Computed values

Calculations on hcp magnesium with PET-OMAD-S (machine-learned potential) yield a volume of 22 Å³ per atom. Experimentally, it has a volume of 23.79 Å³/atom (diffraction).
With PET-OMAD-S+D3(BJ) (machine-learned potential), we obtain for Ca2Cl3Br [#187] a volume of 33 Å³ per atom.
With DFT (PBE), we obtain for zinc-blende cadmium telluride a volume of 36 Å³ per atom. As measured, it has a volume of 34.01 Å³/atom (diffraction).
With RPBE, we obtain for Be5Hf [#191] a volume of 10 Å³ per atom.
Calculations on Ga3InN4 [#215] with PET-OMat-S (machine-learned potential) yield a volume of 13 Å³ per atom.
With MACE-MPA-0 (machine-learned potential), we obtain for MoCrSi2 [#4] (-2.4% biaxial strain in the (001) plane) a volume of 13 Å³ per atom.
With DFT (PBEsol), we obtain for ZrMoC2 [#123] (+1.5% biaxial strain in the (001) plane) a volume of 12 Å³ per atom.
With GFN1-xTB (tight binding), we obtain for Si2CGe [#156] (+1.6% biaxial strain in the (11-20) plane) a volume of 17 Å³ per atom.
Calculations on gallium phosphide [#166] with DFT (PBE) yield a volume of 21 Å³ per atom. In experiments on GaP (F-43m), the volume is 20.24 Å³/atom (diffraction).
With DFT (PBE), we obtain for Fe2NiB3 [#63] (-1.5% biaxial strain in the (001) plane) a volume of 8 Å³ per atom.
With DFT (PBEsol), we obtain for In5Al3N8 [#12] (C2/m order with 58% unlike pairs) a volume of 12 Å³ per atom.
With DFT (PBEsol), we obtain for CaLa2Te4 [#122] a volume of 31 Å³ per atom.
Calculations on W4CoCu [#166] with EAM (force field) (remark: doubtful: it relaxed to a cell whose proportions differ from the given one's by over 8%) yield a volume of 17 Å³ per atom.
With DFT (LDA), we obtain for Ti2AgIn [#99] (+2% uniaxial strain along [100]) a volume of 17 Å³ per atom.
Calculations on RbCuSe [#216] with DFT (r2SCAN) yield a volume of 29 Å³ per atom.
With DFT (PBEsol), we obtain for nickel disilicide [#140] (+0.8% biaxial strain in the (001) plane) a volume of 12 Å³ per atom. Measurements on unstrained NiSi2 (Fm-3m) find a volume of 13.17 Å³/atom (diffraction).